As measured, Zr2Al3 (Fdd2) has a formation enthalpy of -0.6177 eV/atom (orthorhombic Al3Zr2 type (oF40), 298 K, solution calorimetry in liquid Al). We ran optB88-vdW//rev-vdW-DF2 on Zr2Al3 [Fdd2, No. 43] and found that its ΔEf is -0.53 eV atom⁻¹.